First-principles data

* Fe₃Mn₂Pt₄Ag₃ (P2/m, No. 10): DFT-PBEsol density 13.32 g/cm³, mean distance to the nearest neighbour 2.653 Å, lattice constant a 5.425 Å, lattice constant b 3.893 Å, lattice constant c 8.581 Å, β of the conventional cell 108.1 °
* BeAg2GeS4 (I-42m), on the lattice of BeAg2SnS4: hybrid DFT (HSE06) calculated band gap 1.70 eV
* AgMnTe₂ (R3m, No. 160): DFT (LDA) (remark: not the ground state) magnetic moment 0.59 μB per atom
* Mg₃Cd₂HgTe₆ (Cm, No. 8), +1.5% uniaxial deformation along [100]: DFT (LDA) calculated smallest direct gap 0.950 eV
* Ba₂CoCuN₂ (Pmmm, No. 47): PBEsol+DMFT calculated band gap 0.00 eV
* Co₁₀CuPd (Cm, No. 8): DFT-PBEsol formation energy 0.06 eV per atom
* Mn₂AlAu (P4/mmm, No. 123): DFT-PBEsol volume 13.9 Å³ per atom
* Sc₂PSb (P6₃/mmc, No. 194), with the lattice vectors of Sc₂PBi: PET-OMat-S (machine-learned potential) shear modulus (Hill average) 31.46 GPa, Young's modulus (Hill average) 81.73 GPa, elastic constant C11 90.51 GPa, elastic constant C12 48.73 GPa, elastic constant C13 55.88 GPa, elastic constant C33 113.6 GPa
* TiPt₂Al (P4/mmm, No. 123), ε_biax = -1% in the (001) plane: hybrid DFT (HSE06) calculated band gap 0.00 eV
* Hf3Ga2 (P4/mbm), +2% biaxial strain in the (001) plane: HISS calculated band gap 0.00 eV
* BiOI, sheet: DFT (r2SCAN) mean in-plane Young's modulus of the sheet 89.62 N/m
* BaMgF₄ (Cmcm, No. 63), +1% uniaxial deformation along [010]: hybrid DFT (HSE06) volume 14.6 Å³ per atom; vs measured: unstrained BaMgF4 (Cmc21): volume 14.43 Å³/atom (10 K, diffraction)